Computed values

At the HSE06 hybrid DFT level, Sc6RuTe2 (P-62m) (remark: doubtful: it includes the strain energy of another functional's geometry) shows an enthalpy of formation of -0.83 eV atom⁻¹.
At the r2SCAN+rVV10 level, MgIrRuCoC (Pmmm) shows an enthalpy of formation of 0.01 eV atom⁻¹.
According to r2SCAN meta-GGA, ordered Zr₀.₅Ti₀.₅TaN₂ (Pmm2) ((001)-plane biaxial strain: +2%) has a unit-cell edge length a of 3.066 Å, a b-axis lattice constant of 5.571 Å, a cell parameter along the c axis of 5.174 Å, a crystal density of 10.47 g/cm³, a nearest-neighbor distance averaged over all atoms of 2.199 Å and a shortest center-to-vertex distance in the Ti coordination polyhedron of 2.232 Å.
At the DFT (PBEsol) level, Ni7Ge2Si2 (P3m1) (at 6 GPa) shows a density of states N(E) averaged over approximately E_F ± 0.4 eV of 0.495 states/eV per atom.
At the HSE06 hybrid DFT level, AgFeSnSe₄ (Imma) (+2% equibiaxial strain in (001), other strain components zero) shows a magnetization M of 0.14 μ_B/atom.
At the r2SCAN meta-GGA level, PdCu₂Al₃ (P4/mmm) ((001)-plane biaxial strain: -1.6%) shows a unit-cell edge length a of 3.001 Å, a cell parameter along the c axis of 8.883 Å, a crystal density of 6.527 g/cm³, a nearest-neighbor distance averaged over all atoms of 2.576 Å, a shortest center-to-vertex distance in the Al coordination polyhedron of 2.552 Å and a maximum first-shell bond length around aluminum of 3.085 Å.
When MgO (Fm-3m) is measured, the volume is 9.31 Å³/atom (296 K, diffraction). At the r2SCAN meta-GGA level, rock-salt MgO shows an average volume per atom of 9.2 Å^3/atom.
According to DFT-LDA, Zn2PtO4 (Imma) (Imma order with 62% unlike pairs) has an enthalpy of formation of -0.98 eV atom⁻¹.
At the DFT (PBEsol) level, Cs2PdF3Br (Amm2) shows a calculated E_g of 1.58 eV.
At the DFT (PBEsol) level, CaHgAl₄Ge₂ (R3̄m) shows an enthalpy of formation of -0.21 eV atom⁻¹.
According to rVV10, Co₂Cu₃Pt₃ (Pm) has a density of states N(E) averaged over approximately E_F ± 0.2 eV of 0.932 states/eV per atom, a spin polarisation near the Fermi level of -55.70 % and a maximum site-projected spin moment of 1.760 Bohr magnetons.
According to DFT (PBEsol), Sc₃PdNi₂ (P4/mmm) has a bulk modulus B of 121 GPa.
According to PBEsol+U, Cu2MnZrS4 (Fmm2) has a magnetization M of 0.00 μ_B/atom.
According to r2SCAN meta-GGA, Na₂IrF₆ (P3̄1m) (P = 7.5 GPa) (remark: doubtful: the run may have ended in a false, metastable or unconverged electronic or spin state) has a volume change of -11.12 %.
According to r2SCAN meta-GGA, Ga7AlSe5S3 (P3m1) (at 3 GPa) has a calculated min. direct gap of 1.825 eV.
At the r2SCAN meta-GGA level, BaSrHgGe (P4̄3m) shows an average volume per atom of 32.1 Å^3/atom.
At the HSE06 hybrid DFT level, Nb5W2 (R-3m) shows a calculated E_g of 0.00 eV.
At the MACE-MPA-0 (machine-learned potential) level, MnOs₆Ga (P6̄m2) shows an elastic stiffness c44 of 110.9 GPa, a polycrystalline Poisson's ratio ν (Hill average) of 0.316, a polycrystalline longitudinal elastic wave velocity v_l of 5.104 km s⁻¹, a transverse sound velocity v_t of the polycrystalline aggregate of 2.650 km s⁻¹ and a θ_D from elastic constants of 367.4 K.
According to PET-MAD-S 1.6 (machine-learned potential), Ba₇Sc₃N₂ (I4/mmm) has an elastic stiffness c44 of 4.95 GPa and a polycrystalline Poisson's ratio ν (Hill average) of 0.374.
At the r2SCAN meta-GGA level, ordered LuSe₀.₈S₀.₂ (I4/mmm) shows a density of states N(E) averaged over approximately E_F ± 0.2 eV of 0.362 states/eV per atom.
According to DFT (PBEsol), Sr₂CrTaO₆ (I4/m) (remark: not the ground state) has an onset energy of strong light absorption (abs. coeff. 10/μm) of 2.866 eV, a reflectivity at 589 nm of 20.77 %, a refractive index at 589 nm of 2.674, a 589 nm extinction coefficient of 0.041, a refractive index at 193 nm of 1.881 and a 193 nm extinction coefficient of 1.377.
According to PET-OMAD-S+D3(BJ) (machine-learned potential), HfW₂S₈ (P3̄m1) (remark: without LO-TO splitting) has a highest Γ-point phonon frequency of 531 1/cm.
According to MS2, La2YScO6 (P-6m2) has an electron band mass of 0.54 m₀.
At the PET-MAD-S 1.6+D3(BJ) (machine-learned potential) level, BiSF (P3m1) shows a bulk modulus B of 41 GPa.